First-principles data

PdInSb (P4/nmm)
functional: OFR2
energy of formation: -0.35 eV/atom

ScCu₂Ga₃ (P6/mmm)
functional: PET-OMat-S (machine-learned potential)
energy of formation: -0.25 eV/atom

Mg₆PdIn₂ (P6̄2m)
functional: DFT-PBEsol
energy of formation: -0.27 eV/atom

Hg₄SnPb₃S₄ (P3m1)
functional: SCAN+rVV10
energy of formation: -0.29 eV/atom

Si₂CSn (Fmm2)
functional: DFT (r2SCAN)
energy of formation: 0.39 eV/atom

Sc2TaNbSe8 (C2)
functional: DFT-PBEsol
energy of formation: -0.99 eV/atom

YNi₂Cu₄ (I4/mmm)
functional: hybrid DFT (HSE06)
energy of formation: -0.11 eV/atom

Cs₃RbNa₂Sb₂ (P3m1)
functional: DFT (r2SCAN)
energy of formation: -0.56 eV/atom

tin selenide (I4/m)
functional: revTPSS
remark: doubtful: it includes the strain energy of another functional's geometry
energy of formation: -0.39 eV/atom
experiment: SnSe (Pnma): formation enthalpy = -94.1 kJ/mol, or -0.488 eV/atom (298 K)

CaIn2SnO6 (R3)
functional: r2SCAN+D3(BJ)
remark: doubtful: it includes the strain energy of another functional's geometry
energy of formation: -2.20 eV/atom

CsCdYF₆ (P312)
functional: optB88-vdW
energy of formation: -3.40 eV/atom

RbYIn₂Cl₆ (R3)
functional: SevenNet-0 (machine-learned potential)
energy of formation: -1.75 eV/atom

RhPt₃Zn₄ (P4/mmm)
functional: GAM
energy of formation: -0.58 eV/atom

CaCu₅Si (P4/mmm)
functional: SCAN
remark: doubtful: it includes the strain energy of another functional's geometry
energy of formation: 0.13 eV/atom

ScZr2Zn6 (P6/mmm)
functional: DFT-PBEsol
energy of formation: -0.34 eV/atom

Ta₂Mo₂CN₃ (Pmm2)
functional: hybrid DFT (HSE06)
remark: doubtful: it includes the strain energy of another functional's geometry
energy of formation: -0.60 eV/atom

MgHgSeTe (P3m1)
functional: PET-OMat-S (machine-learned potential)
energy of formation: -0.59 eV/atom

potassium bifluoride (R3̄m)
functional: hybrid DFT (HSE06)
remark: doubtful: it includes the strain energy of another functional's geometry
energy of formation: -2.37 eV/atom
experiment: KHF2 (I4/mcm): formation enthalpy = -927.8 kJ/mol (298.15 K, evaluated thermochemical table)

Hf₂PdH₂ (I4/mmm)
functional: DFT (LDA)
energy of formation: -0.67 eV/atom

Ba3TiSn2O9 (P-3m1)
functional: optB88-vdW
remark: doubtful: it includes the strain energy of another functional's geometry
energy of formation: -2.84 eV/atom

Hf2GaC (R3m)
functional: hybrid DFT (HSE06)
remark: doubtful: it includes the strain energy of another functional's geometry
energy of formation: -0.83 eV/atom

BaMg₂Zn₂ (C2/m)
functional: hybrid DFT (HSE06)
energy of formation: -0.12 eV/atom

Ca₂SnS₃ (P3̄m1)
functional: DFT (LDA)
remark: doubtful: it includes the strain energy of another functional's geometry
energy of formation: -1.71 eV/atom

RhAlCu4 (P4/mmm)
functional: BEEF-vdW
energy of formation: -0.07 eV/atom

NbVCu₈ (Cmmm)
functional: DFT-PBEsol
energy of formation: 0.04 eV/atom

MgCd₅S₂Te₄ (P3m1)
functional: DFT (LDA)
energy of formation: -0.52 eV/atom

Ti₄N (Cmmm)
functional: DFT-PBEsol
energy of formation: -0.84 eV/atom

CsRbSn2Br6 (R32)
functional: DFT (LDA)
energy of formation: -1.59 eV/atom

NbPdGe (P6̄2m)
functional: DFT (r2SCAN)
energy of formation: -0.47 eV/atom

CrB-type strontium monosilicide
functional: hybrid DFT (HSE06)
energy of formation: -0.48 eV/atom
experiment: formation enthalpy = -103.4 kJ/mol, or -0.5358 eV/atom (powder, 298 K, Knudsen effusion mass spectrometry and weight loss)

RuCuGa₂ (P4/mmm)
functional: MS1
energy of formation: -0.24 eV/atom

Pb₆S₂TeSe₃ (Amm2)
functional: TPSS
remark: doubtful: it includes the strain energy of another functional's geometry
energy of formation: -0.53 eV/atom